With DFT (PBEsol), we obtain for LaY2Co4Ga2 [C2/m] a volume per atom of 17.5 A^3/atom.
Calculations on C<sub>2</sub>H<sub>8</sub>ClN<sub>5</sub>O [No. 2] with r2SCAN+D3(BJ) yield a volume per atom of 9.4 A^3/atom. In the lab, C2H8ClN5O (P-1) shows a volume of 9.67 Å³/atom (120 K, diffraction).
With DFT (r2SCAN), we obtain for HfZr<sub>2</sub>GeO<sub>8</sub> [No. 65] a volume per atom of 11.9 A^3/atom.
With DFT (r2SCAN), we obtain for BaAg2GeSSe3 [Cm] a volume per atom of 26.1 A^3/atom.
With DFT (PBEsol), we obtain for YV<sub>2</sub>O<sub>6</sub> [No. 162] a volume per atom of 11.4 A^3/atom.
With DFT (r2SCAN), we obtain for Zr<sub>4</sub>V<sub>5</sub> [No. 139] a volume per atom of 18.2 A^3/atom.
Calculations on V<sub>2</sub>O [No. 164] with mBEEF yield a volume per atom of 10.4 A^3/atom.
With MACE-MPA-0 (machine-learned potential), we obtain for Sn<sub>3</sub>Se<sub>4</sub> [No. 12] (-2% (001) biaxial strain) a volume per atom of 28.6 A^3/atom.
Calculations on Ta<sub>2</sub>Ag<sub>9</sub>Ni [No. 123] with EAM (force field) yield a volume per atom of 16.7 A^3/atom.
Calculations on LiTiRhPb [F-43m] with optB88-vdW yield a volume per atom of 16.8 A^3/atom.
With DFT (r2SCAN), we obtain for MnAlGe [No. 59] (ferromagnetic alignment) (remark: doubtful) a volume per atom of 14.9 A^3/atom. Experiment gives MnAlGe (P4/nmm) a volume of 15.15 Å³/atom (diffraction).
With DFT (r2SCAN), we obtain for Ba3CaHf2Se8 [P-3m1] a volume per atom of 33.6 A^3/atom.
Calculations on Cr3Pt13 [Amm2] with DFT (PBEsol) (remark: not the ground state) yield a volume per atom of 14.6 A^3/atom.
With AM05, we obtain for RbLiPtF6 [P312] a volume per atom of 17.2 A^3/atom.
With DFT (PBEsol), we obtain for TiMo<sub>3</sub> [No. 166] (-3% (11-20) biaxial strain) a volume per atom of 14.8 A^3/atom.
Calculations on HgZn<sub>5</sub>S<sub>5</sub>Se [No. 156] (uniaxial [0001] strain of -2.4%) with hybrid DFT (HSE06) yield a volume per atom of 21.2 A^3/atom.